First-principles data

crystal & space group & system & functional & result & experiment \\
\hline
ordered SnTaS0.5Se3.5 & #156 & +1.6% biaxial strain in the (0001) plane, other dimensions held & rev-vdW-DF2 & density of states within about 0.4 eV of the Fermi level 0.380 states/eV per atom; energy relative to the unstrained cell 5.482 meV/atom; mean in-plane stress, positive in tension 2.258 GPa & - \\
tin(II) sulfide & #44 & -2% uniaxial strain along [001] & optB88-vdW & volume 25.5 Å³ per atom & unstrained SnS (Pnma): volume 24.54 Å³/atom (diffraction) \\
MgCdTe2 & Pmn21 & - & HSE06 & energy relative to the Pmc21 order -0.182 meV/atom & - \\
dimanganese boride & #140 & +3% uniaxial strain along [100], other dimensions held & SCAN & density of states within about 0.2 eV of the Fermi level 0.795 states/eV per atom & - \\
Ti3MoCN & Amm2 & - & PBEsol & density of states within about 0.2 eV of the Fermi level 0.524 states/eV per atom & - \\
Ba4I2STe & #2 & - & r2SCAN & density 4.974 g/cm³; mean distance to the nearest neighbour 3.316 Å; lattice constant a 9.598 Å; lattice constant b 9.635 Å; lattice constant c 9.731 Å & - \\
copper aluminum sulfide & #84 & - & PBEsol & volume 22.4 Å³ per atom & CuAlS2 (I-42d): volume 18.57 Å³/atom (diffraction) \\
AlPtRhRu & #216 & - & PBEsol & density of states within about 0.2 eV of the Fermi level 1.433 states/eV per atom; mean Fermi velocity 2.127 10⁵ m/s & - \\